First-principles data

We ran rev-vdW-DF2 on Br (Cmcm) and found that its E_f is -0.02 eV/atom.

We ran r2SCAN meta-GGA on SrB₂S₄ (R3c, rhombohedral) and found that its net magnetic moment μ is 0.00 μ_B/atom.

When LiIr₂Zn (P-6m2, hexagonal) is calculated with r2SCAN meta-GGA, the density ρ is 13.89 g/cm^3, the atomization energy per atom is 4.49 eV/atom and the density of states at the Fermi level is 0.833 per eV per atom.

When ZnAlSbSe (Pmn2₁, orthorhombic) is calculated with HSE06 hybrid DFT, the E_f is -0.55 eV/atom.

We ran HSE06 hybrid DFT on Li₂AgBiBr₆ (C2, monoclinic) and found that its calculated band gap is 3.61 eV.

We ran a learned potential, quasi-harmonic to first order, on a structure that the potential relaxed and DFT didn't on TbScNi₂ (Fm-3m, cubic) and found that its orientationally averaged coefficient of linear thermal expansion α at 300 K from a machine-learned interatomic potential is 13.2 ppm/°C, its average coefficient of linear thermal expansion between 300 and 1000 K from a machine-learned interatomic potential is 13.5 ppm/°C, its thermodynamic Grüneisen parameter at 300 K computed with a machine-learned interatomic potential is 1.66, its MLIP-predicted isochoric thermal pressure coefficient at 300 K is 3.80 MPa/K, its linear thermal expansion coefficient along the a axis at 300 K from a machine-learning potential is 13.2 ppm/°C and its linear thermal expansion coefficient along the b axis at 300 K from a machine-learned potential is 13.2 ppm/°C.

When Sc(SCN)S (P2₁/m, monoclinic) is calculated with DFT-LDA, the ion-clamped dielectric constant is 5.51, the lowest zone-center optical phonon frequency is 9 cm⁻¹, the highest zone-centre phonon wavenumber with the longitudinal-optical (LO) correction is 2008 cm⁻¹, the total width Δω of the hyperbolic spectral ranges is 239 cm⁻¹ and the lowest polar phonon frequency is 9 cm⁻¹.

We ran r²SCAN+rVV10 with independent particles and HSE06's gap, at long wavelengths on fluorite CdF₂ (Fm-3m, cubic) and found that its Δn(ω→0) in the IPA is 0.000 and its independent-particle refractive index in the long-wavelength limit is 1.59. When it is measured, the refractive index is 1.56 (at 589 nm, 298 K).

We ran DFT (PBE) on ZrSBr (Pmmn) (wavelength: 633, thickness: 10) and found that its minimum plasma energy over polarizations is 0.09 eV, its energy width ΔE of the transparent range above the lowest plasmon resonance is 0.33 eV, its optical reflectivity at a wavelength of 633 nm is 34 %, its −ε_1/ε_2 at 633 nm is 0.00, its L* colour parameter is 53 and its redness (a*) is 13.

We ran r²SCAN+rVV10 on NaCu₃P (P4/nmm, tetragonal) (treated as non-magnetic) and found that its volume per atom is 14.5 Å3/atom.

When Tc₆CoGe (Amm2, orthorhombic) is calculated with a learned potential, which relaxed it where DFT didn't, the equilibrium volume predicted by a machine-learned interatomic potential is 13.69 Å3/atom, the formation energy after relaxation with a machine-learned potential only is 0.001 eV/atom and the energy above the hull after geometry optimization with a machine-learning force field alone is 71 meV atom⁻¹.

When rhombohedral CsGeI₃ is calculated with an independent-particle absorption spectrum (r²SCAN+rVV10, shifted to HSE06's gap), the theoretical maximum solar cell efficiency for a film 100 nm thick is 20.1 %, the optical anisotropy Δn (589 nm) is 0.087, the 589 nm refractive index is 3.18 and the calculated absorption onset relative to the band gap is 0.11 eV.

We ran r²SCAN+rVV10 on SbOCl (C2/m, monoclinic) and found that its E_f is -1.33 eV/atom. In experiments on SbOCl (monoclinic, P21/c), the formation enthalpy is -374 kJ/mol.

We ran r2SCAN meta-GGA on NdTiNbO₆ (P2₁/c, monoclinic) and found that its E_f is -3.38 eV/atom.

We ran r2SCAN meta-GGA on VCoP (Pnma, orthorhombic) and found that its largest atomic magnetic moment is 1.23 Bohr magnetons, its J_s is 0.00 T, its absolute spin polarisation at the Fermi level is 0.0 % and its magnetic energy difference ΔE = E_other − E_FM (lowest-energy other order) is -33 meV per magnetic atom.

We ran HSE06 hybrid DFT on HoVO₄ (I4₁/amd, tetragonal) (remark: 4f levels left out) and found that its calculated band gap is 4.48 eV. As measured, HoVO4 (I41/amd) has a band gap of 3.79 eV (optical absorption).